compound  space group  system  experiment  theory  remark  result
zinc-blende silicon carbide  -  point defect P_C, site fraction 1/27  -  DFT (PBEsol)  doubtful  total spin moment ms of the cell 0.191 μB; maximum local spin moment 0.001 μB
Na₂LiSc₃S₆  P2/m  -  -  HSE06 hybrid DFT  -  calculated largest spacing between adjacent energy levels near the Fermi level 0.968 eV; calculated energy separation between the highest filled and lowest empty states 0.968 eV
rutile tin dioxide  P4₂/mnm  (100)-oriented surface, 7.2 Å slab  SnO2 (rutile, P42/mnm): ionisation energy = 8.5 eV  RPBE  -  IP 7.69 eV
CsTlP₂S₆  Imm2  -  -  DFT (PBEsol)  -  cell volume per atom 26.8 Å3/atom
InGaN2  Pmc21  (010) surface, 5.8 Å film  -  DFT (PBEsol)  -  average nearest-neighbor distance 1.953 Å; film thickness (nucleus to nucleus) 3.759 Å; shortest nearest-neighbor distance 1.914 Å
Sr₄As₂O  I4/mmm  (100)-oriented surface, 9.7 Å slab  -  HSE06@PBE  -  calculated band gap 1.05 eV
ordered Ta₀.₅Nb₀.₅N  P-3m1  neutral point defect v_N (next to 3 Nb and 3 Ta), 32-atom cell, chemical potentials of the pure elements  -  DFT (PBEsol)  -  formation energy 3.22 eV
Hf₂TaC₃  Immm  (001)-oriented surface, 14.5 Å slab  -  DFT (PBEsol)  -  surface energy γ 3.65 J m⁻²
TlAlF4  I4/mcm  Ge substituting for Al, 1 in 4  -  DFT (PBE)  -  lattice parameter along the a axis 5.301 Å; cell length c 13.16 Å; mean dopant–neighbour distance over the 6 closest atoms 1.995 Å; volume change per atom 5.734 %
CoAl3  P4/mmm  Au substituting for Co, 1 in 8  -  r2SCAN meta-GGA  -  ΔE_sub 0.87 eV
Sn2Si5Ge7  Cm  Ga substituting for Si (site 3 of 5), 1 in 15  -  DFT (PBEsol)  doubtful  ΔE_sub -0.30 eV
Hf₂CN  P2/m  -  -  r2SCAN meta-GGA  -  lattice parameter along the a axis 5.600 Å; b lattice parameter 3.238 Å; cell length c 7.922 Å
ordered GaSb₀.₁₂₅As₀.₈₇₅  Fmm2  short dopant–dopant distance  -  PBE+D3(BJ)  doubtful: it includes the strain energy of another functional's geometry  pair binding energy (negative = bound) -0.032 eV
rhombohedral chromium(III) chloride  -  two-dimensional (2D) nanosheet, 2-layer  CrCl3 (2D monolayer of edge-sharing CrCl6 octahedra, R-3): band gap = 2.68 eV (monolayer, film, 4.3 K, scanning tunnelling spectroscopy)  r2SCAN+rVV10  -  calculated band gap 2.44 eV
Ga₂NP  R3m  (11-20)-oriented surface, 5.3 Å slab  -  DFT (PBEsol)  -  surface energy γ 0.80 J m⁻²
MoSi2-type Cr₂Al  -  point defect Sn_Al, site fraction 1/9  -  DFT-LDA  doubtful: it includes the strain energy of another functional's geometry  ΔE_sub 1.24 eV
InGa₂As₃  Imm2  -  -  DFT-LDA  -  cell volume per atom 23.8 Å3/atom
HgTe  F-43m  (110) surface, 9.2 Å film  HgTe (F-43m): electron affinity = 5.5 eV  DFT (PBEsol)  -  conduction band minimum below the vacuum level 4.25 eV
chalcopyrite-type zinc germanium phosphide  -  neutral point defect Ge_P, 40-atom host supercell  undoped ZnGeP2 (chalcopyrite, I-42d): band gap = 2.2 eV (0 K, direct)  DFT (PBE)  -  calculated largest spacing between adjacent energy levels near the Fermi level 0.917 eV; calculated energy separation between the highest filled and lowest empty states 0.000 eV
cuprite cuprous oxide  -  (111)-oriented surface, 4.9 Å slab  ionisation energy = 5.54 eV (cuprite, simple cubic, (111) face, 300 K, photoemission with 6 eV laser light)  PBEsol+U  -  IP 5.69 eV
ordered In₀.₅Al₀.₅Sb  P3m1  -1.2% biaxial strain in the (0001) plane  -  DFT (PBE)  -  lattice parameter along the a axis 4.477 Å; cell length c 7.502 Å
wurtzite boron phosphide  -  (10-10)-oriented surface, 5.5 Å slab  -  DFT (PBEsol)  -  surface energy γ 1.63 J m⁻²
anatase hafnium oxide  I4₁/amd  (110)-oriented surface, 5.6 Å slab  -  HSE06@PBE  -  IP 7.96 eV
Si4C2SnGe  Pm  As substituting for Ge, 1 in 4  -  r2SCAN meta-GGA  -  calculated energy separation between the highest filled and lowest empty states 0.000 eV